Calculated properties

formula; symmetry; case; experiment; method; volume [Å3/atom]
BiLaO2Se; I4mm; -; -; MACE-MPA-0 (machine-learned potential); 20
wolframite-type O4ScTa; -; -; -; r2SCAN+SOC; 12
Ga2S2Se2Zn; C2; -; -; LDA; 21
Mo2SiP; Pmn21; -; -; PET-MAD-S 1.6 (machine-learned potential); 15
cadmium hafnium nitride CdHfN2; R-3m; -; -; r2SCAN; 15
Zr-Au-Cd compound Zr2AuCd; P4mm; -; -; r2SCAN; 21
potassium sodium rhodium fluoride K2NaRhF6; Fm-3m; -; volume = 14.62 Å³/atom (diffraction); PET-OMAD-S (machine-learned potential); 15
zinc gallium tin nitride ZnGa2SnN4; I-4; -; -; PET-OMAD-S+D3(BJ) (machine-learned potential); 12
Ag2AsLiSe4; I-4; -; -; r2SCAN+D3(BJ); 25
CdMgSe2TeZn; C2; -; -; r2SCAN; 28
Ag-Co-Al compound AgCo2Al3; P4/mmm; -; -; PET-OMat-S (machine-learned potential); 13
RbTlIn2Cl4; P2/m; +2.4% biaxial strain in the (010) plane; -; LDA; 31